Computed values

ZrNb₂CN₂ [C2/m, #12], titanium dopant on a zirconium site, 1 in every 5 substituted; DFT-r2SCAN; lattice constant a 5.499 Å; b 9.478 Å; unit-cell edge length c 3.182 Å; average distance from the dopant site to its 6 nearest neighbors 2.198 Å; volumetric strain based on volume per atom -1.472 %
GeSb₂SeTe₃ [R3m, #160]; rev-vdW-DF2 (remark: doubtful: the gap is so narrow that the bands may be inverted); electron effective mass m* 0.13 m_e
Bi₂Te₂S [R3m, #160]; PBE+D3(BJ); electron effective mass m* 0.14 m_e
fluorite-type CoSi2 [Fm-3m], (111) surface, 9.2 Å film; revPBE (remark: doubtful: it includes the strain energy of another functional's geometry); specific surface energy 1.5 J m-2
W2MoGeSi5 [Cm], (010) surface, 9.1 Å film; DFT-r2SCAN; specific surface energy 2.3 J m-2
HfZrS₃Se [Cm, #8], sheet, 1 layer thick; DFT (LDA) (remark: doubtful: it includes the strain energy of another functional's geometry); ΔE_f -1.6 eV/atom
Ge (germanium), (001) facet, 21.3-Å-thick slab passivated with hydrogen; rSCAN; electron affinity (EA) 3.8 eV
wurtzite CdTe [P63mc]; revPBE+D3(BJ); calculated max. energy gap near E_F 0.883 eV; calculated gap between the highest occupied and lowest unoccupied levels 0.883 eV; vs measured: CdTe (P63mc): band gap = 1.47 eV (film, UV-Vis absorption)